| compound | space group | system | theory | remark | ΔH$_{f}$ [eV/atom] | measured |
|---|---|---|---|---|---|---|
| 1T-titanium diselenide | P$\bar{3}$m1 | free-standing 2D crystal, 1-layer slab | PBE+D3(BJ) | - | -1.0 | - |
| antimony oxysulfide | - | free-standing 2D crystal | SevenNet-l3i5 (machine-learned potential) | - | -0.6 | - |
| hexagonal Pd$_{4}$ZrSi | P$\bar{6}$ | - | r2SCAN | - | -0.6 | - |
| trigonal TiSiC$_{2}$ | P3m1 | - | RPBE | doubtful: it includes the strain energy of another functional's geometry | -0.1 | - |
| cubic trivanadium silicide | - | - | SevenNet-0 (machine-learned potential) | - | -0.5 | formation enthalpy -163.3 kJ/mol (powder, 298.15 K, fluorine bomb combustion calorimetry) |
| triclinic HfZrBr$_{6}$Cl$_{2}$ | P1 | - | PBE+D3(BJ) | - | -1.7 | - |
| orthorhombic lithium metagermanate | Cmc2$_{1}$ | - | PBEsol | - | -2.1 | - |
| orthorhombic PbCd$_{2}$S$_{3}$ | Imm2 | - | PBEsol | - | -0.5 | - |
| monoclinic Bi$_{2}$ScSbS$_{3}$Te$_{3}$ | Cm | - | PET-OMat-S+D3(BJ) (machine-learned potential) | - | -0.6 | - |
| fergusonite YNbO4 | C2/c | - | SevenNet-l3i5 (machine-learned potential) | - | -3.1 | - |
| orthorhombic ordered Ge$_{0.5}$Si$_{0.5}$O$_{2}$ | C222$_{1}$ | - | r2SCAN | - | -2.4 | - |
| tetragonal Y$_{5}$Sc$_{3}$In$_{4}$N$_{12}$ | I$\bar{4}$m2 | - | MACE-MPA-0+D3(BJ) (machine-learned potential) | - | -1.2 | - |